crystal	symmetry	system	method	remark	volume [Å³/atom]	experiment
Al₂PtCo	P4/mmm	-	PBEsol	-	12.8	-
AlFe₂Mo	Fm3̄m	-	PBEsol	not the ground state	12.1	-
ZrHfCN	P4/mmm	under an applied pressure of 1.5 GPa	PET-MAD-S 1.6 (machine-learned potential)	-	12.3	-
Sn₇C	P4̄3m	-1.5% isotropic strain within the (001) plane	PBE	-	30.5	-
Cd2MoC2	Imm2	-	PBE	-	19.3	-
Co2RuO4	Imma	-2% uniaxial strain along [010]	PBE	-	10.1	-
Al₃LuLa₂O₉	Cmmm	-	PBE	-	10.7	-
InCuC₂O₆	R3̄	-	PBEsol	-	10.3	-
ordered HgS₀.₅Se₀.₅	Amm2	-	rVV10	-	24.8	-
Ba2ZrTiO6	P4mm	-	PBEsol	-	13.7	-
LaNbO4	Cmmm	-	PBEsol	-	14.5	LaNbO4 (C2/c): volume 13.85 Å³/atom (diffraction)
Hg₄TeSeS₂	Cm	-	SevenNet-l3i5 (machine-learned potential)	-	30.3	-
ZnMg₅S₆	P4/mmm	-	MACE-MPA-0 (machine-learned potential)	-	17.6	-
rock-salt hafnium monocarbide	-	-	PBEsol	-	12.3	-
IrFeP	Amm2	-3% isotropic strain within the (001) plane	PET-OMat-S (machine-learned potential)	-	12.6	-
Tl₂CaSi₂	P4mm	-	SevenNet-0 (machine-learned potential)	-	30.6	-
LiH	Fm-3m	-	PBE	-	8.0	volume 8.16 Å³/atom (diffraction)
wurtzite GaP	P63mc	-	GFN1-xTB (tight binding)	-	22.5	GaP (F-43m): volume 20.24 Å³/atom (diffraction)
AlCuRuPt	Pmmm	under an applied pressure of 9 GPa	CHGNet 0.3.0 (machine-learned potential)	-	13.0	-
TaBiCs₄Cl₁₂	R3̄m	-1% isotropic strain within the (0001) plane	r2SCAN+D3(BJ)-ATM	-	31.7	-
Al₅GaInAs₇	Cm	under uniaxial strain of -2% in the [010] direction	GFN1-xTB (tight binding)	-	22.3	-
cobalt(II) telluride (CoTe)	P6₃/mmc	under an applied pressure of 1 GPa	PBEsol	-	16.6	-
rock-salt scandium mononitride	-	-	PBE	-	11.4	volume 11.39 Å³/atom (diffraction)
GeSb₂S₄	I4̄m2	-	LDA	-	22.1	-